DFT results

We ran r2SCAN+rVV10 on Cu<sub>3</sub>Hg<sub>2</sub>In<sub>3</sub>Te<sub>8</sub> (#81) and found that its calculated density is 6.56 g cm⁻³, its decomposition energy ΔE<sub>d</sub> (compound minus competing phases) is 2 meV/atom and its E<sub>coh</sub> per atom is 2.90 eV per atom.
When CeRuRh (112) (#74) is calculated with r2SCAN, the specific surface energy is 1.4 J m-2.
In experiments on BaPbSi2O6 (Cmcm), the volume is 15.51 Å³/atom (296 K, diffraction). We ran r2SCAN+rVV10 on BaPbSi<sub>2</sub>O<sub>6</sub> (#4) and found that its average volume per atom is 15 Å^3/atom.
We ran r2SCAN on Y<sub>3</sub>Ni<sub>6</sub>Si<sub>5</sub> (#71) and found that its computed E<sub>g</sub> is 0.0 eV.
We ran r2SCAN+D4 on BiOS (101) (#139) and found that its specific surface energy is 0.6 J m-2.
We ran HSE06 on Mg3ZnTe4 (P-43m) and found that its computed smallest direct gap is 2.82 eV and its computed band gap in the presence of spin-orbit coupling is 2.53 eV.
When BiScS<sub>2</sub> (#15) is calculated with r2SCAN+rVV10, the G-modulus is 20 GPa and the modulus of elasticity in tension is 55 GPa.
We ran PBEsol on the (001) surface of Co2NiGe2 (Pmma) (no spin) and found that its specific surface energy is 2.0 J m-2.
When BaTb<sub>2</sub>PdO<sub>5</sub> (#127) is calculated with r2SCAN, the E<sub>f</sub> is -3.0 eV per atom.
We ran r2SCAN on Sm<sub>3</sub>Hg<sub>5</sub>In (#193) and found that its average volume per atom is 25 Å^3/atom.
When ordered Hf<sub>0.5</sub>Zr<sub>0.5</sub>O<sub>2</sub> (#4) is calculated with derived from HSE06, and from the study of self-trapping (r2SCAN, with the carrier's self-interaction removed), with any spin-orbit correction, the computed bandgap with any SOC correction, minus the depth of the electron polaron level is 4.56 eV.
We ran r2SCAN on BaAg<sub>2</sub>Sn<sub>2</sub> (103) (#139) and found that its non-dissociative N<sub>2</sub> adsorption energy with the r2SCAN functional is -0.17 eV.
We ran r2SCAN on TbAl (#63) (without spin polarization) and found that its average volume per atom is 25 Å^3/atom.
We ran r2SCAN+rVV10 on CsScSe2 (R-3m) and found that its calculated density is 4.85 g cm⁻³, its decomposition energy ΔE<sub>d</sub> (compound minus competing phases) is -28 meV/atom and its E<sub>coh</sub> per atom is 4.46 eV per atom.
When ordered In<sub>0.5</sub>GaAl<sub>0.5</sub>O<sub>3</sub> (110) (#15) is calculated with r2SCAN+rVV10 (remark: about 0.6 eV more on a face of like energy), the electron affinity E<sub>ea</sub> calculated with a semilocal XC functional is 4.39 eV and the ionisation potential from a semi-local functional is 7.14 eV.
When Al7 Bi1 O72 V24 (P-1) is calculated with r2SCAN, the average volume per atom is 15 Å^3/atom.
When IrP3O9 (P-1) is calculated with r2SCAN, the average volume per atom is 14 Å^3/atom.
When the (20-1) surface of K2Cu2HfSe4 (C2/m) is calculated with r2SCAN, the valence band maximum below the vacuum level is 3.3 eV.
When Ti<sub>2</sub>NbC<sub>2</sub> (#15) is calculated with r2SCAN, the average volume per atom is 13 Å^3/atom.
Measurements on Mg2Pb (fluorite, Fm-3m) find a formation enthalpy of -52.7 kJ/mol (298 K). When Mg<sub>2</sub>Pb (#62) is calculated with r2SCAN, the E<sub>f</sub> is -0.1 eV per atom.
When GdZnSn<sub>2</sub> (#129) is calculated with r2SCAN, the compression modulus is 65 GPa.
We ran r2SCAN on a neutral O-site vacancy (v<sub>O</sub>) in KV<sub>4</sub>O<sub>10</sub> (#63) (O-rich limit) and found that its defect formation energy is 2.4 eV.
When orthorhombic MnCoSi (double counting: fixed, kelvin: 600) is calculated with r2SCAN+DMFT at 600 K with a fixed double counting, the magnetic-ion character at the poorer band edge in DMFT, set to 0 if gapless or if a wide band determines the gap is 0.00 %.
When Sr<sub>2</sub>Sc<sub>2</sub>O<sub>5</sub> (#46) is calculated with r2SCAN+rVV10, the calculated density is 4.32 g cm⁻³, the decomposition energy ΔE<sub>d</sub> (compound minus competing phases) is 45 meV/atom and the E<sub>coh</sub> per atom is 6.47 eV per atom.
We ran r2SCAN on FeIr<sub>7</sub> (#123) and found that its calculated density is 20.77 g cm⁻³, its decomposition energy ΔE<sub>d</sub> (compound minus competing phases) is 18 meV/atom, its E<sub>coh</sub> per atom is 6.87 eV per atom and its electronic DOS g(E<sub>F</sub>) is 0.74 per eV per atom.
We ran r2SCAN on Li<sub>5</sub>SbO<sub>5</sub> (#12) and found that its calculated density is 3.68 g cm⁻³, its decomposition energy ΔE<sub>d</sub> (compound minus competing phases) is -17 meV/atom and its E<sub>coh</sub> per atom is 4.26 eV per atom.
When CdC<sub>4</sub>N<sub>2</sub>H<sub>4</sub>Cl<sub>2</sub> (#12) is calculated with r2SCAN+rVV10, the G-modulus is 10 GPa and the modulus of elasticity in tension is 27 GPa.
When Ta<sub>2</sub>GeC (#194) is calculated with r2SCAN, the E<sub>f</sub> is -0.5 eV per atom.
We ran r2SCAN on LiSbTeO<sub>6</sub> (#163) and found that its G-modulus is 34 GPa and its modulus of elasticity in tension is 87 GPa.
When Hf2ZrP (Cmcm) is calculated with RPBE, the hydrogen adsorption energy calculated with the RPBE functional is -1.054 eV.
When a neutral oxygen vacancy in Er1 O6 Pr3 (Ia-3) is calculated with r2SCAN (remark: 4f moments left out), the total magnetic moment change ΔM upon vacancy formation is 0.00 μ_B.
When the (001) surface of W3Mn3B4 (Amm2) is calculated with r2SCAN, the specific surface energy is 3.1 J m-2.